Computed values

Cu8Ga7SbO16 (P1) | r2SCAN | volume 12.0 Å³ per atom
indium monotelluride (P63/mmc) | r2SCAN | volume 37.6 Å³ per atom [measured: InTe (Fm-3m): volume = 29.22 Å³/atom (diffraction)]
PdMgLa (P-62m), H_i defect | r2SCAN (remark: in a cell of 18 atoms) | H binding energy (one added atom) 0.40 eV | ΔV_rel(H_i) 0.9 Å3
ZrOSe (P213), Na_i defect | the study of a defect (r²SCAN, against HSE06's band edges) | ΔEf of the defect at midgap under optimal growth conditions for its formation 4.22 eV | formation energy of interstitial Na at mid-gap, referenced to elemental Na 2.49 eV
Zn5Pt2Sr5 (Cmcm) | r2SCAN | modulus of rigidity (G) 18 GPa | modulus of elasticity 48 GPa
Sm4Cs4Si4OS15 (P1), NSP calculation | r²SCAN+rVV10 | heat of formation -1.79 eV atom⁻¹
α-uranium disilicide | r2SCAN (remark: the magnetic order is undecided) | total magnetic moment per atom 0.00 μ_B/atom
AlB2-type chromium diboride, (10-11)-oriented surface | r2SCAN | hydrogen adsorption energy calculated with the r²SCAN functional -0.575 eV
SiTe (Cmc21), (010) surface | HSE06, as a correction to r²SCAN+rVV10 | IP (HSE06) 4.93 eV | HSE06 electron affinity of the most stable surface 3.97 eV
Sc16Mg7PbO32 (P-43m) | r²SCAN0 | calculated energy band gap 5.14 eV
ZnTi3N (Cmcm) | r2SCAN | bulk elastic modulus 160 GPa
CdCsP (P63/mmc) | r2SCAN | total magnetic moment per atom 0.00 μ_B/atom
Pt2PdMg8 (Immm), (110)-oriented surface | r2SCAN | specific surface energy 0.99 J/m^2
Al8IrHf2 (P4/mmm) | r2SCAN | average formation energy E_f for a vacancy set 1.01 eV
MoScSi (P-62m) | r2SCAN | volume 16.8 Å³ per atom
Sn15MnCa16O48 (P-1) | r²SCANh | heat of formation -2.50 eV atom⁻¹
SnHfRh2 (I4/mmm), (213)-oriented surface | r2SCAN | electron work function 4.43 eV
Mo8Cr (I4/mmm) | r²SCAN+rVV10 | bulk elastic modulus 254 GPa
CaZrS3O12 (R3c) | HSE06 | calculated minimum direct energy gap 5.93 eV | calculated Eg^SOC 5.90 eV | density 2.54 g/cm3 | decomposition energy ΔEd (compound minus competing phases) -27 meV per atom
Bi3SbTe6 (P21/m) | r²SCAN+rVV10 | exfoliation energy 38.5 meV/Å^2
IrFeMg (P4/nmm) | r2SCAN | bulk elastic modulus 96 GPa
AgS2 (Pa-3), (100)-oriented surface | the study of adsorption in HSE06 (starting from r²SCAN's structures) | E_ads of CO (HSE06) -0.59 eV
ZnYCsTe3 (Cmcm) | r2SCAN | calculated energy band gap 1.80 eV
Ru2SrO6 (P-31m), neutral V_O defect | r2SCAN | total magnetic moment change ΔM upon vacancy formation 0.00 μB
Tl2PbZrSe4 (C2/c), neutral Pb vacancy, Pb-rich | r²SCAN+rVV10 | ΔEf 1.70 eV
SnGe2O6 (Pbcn) | r²SCAN+rVV10 | volume 9.9 Å³ per atom
perovskite barium zirconium sulfide (Pnma) | r²SCAN+rVV10 | total magnetic moment per atom 0.00 μ_B/atom
Mn2Te3O8 (C2/c) | HSE06 | total magnetic moment per atom 0.00 μ_B/atom
Sm2Co5Ga2 (R-3m), (11-20) surface | r2SCAN | specific surface energy 1.61 J/m^2
ordered Ga0.75Al0.25Sb (P-43m) | r²SCAN+rVV10 | density 5.24 g/cm3 | decomposition energy ΔEd (compound minus competing phases) 2 meV per atom | cohesion energy 3.21 eV atom⁻¹
Co2Fe2Ge (R-3m) | r2SCAN | minimum anti-site pair energy 0.33 eV
Bi6PbTe10 (R-3m) | r²SCAN+rVV10 | modulus of rigidity (G) 19 GPa | modulus of elasticity 48 GPa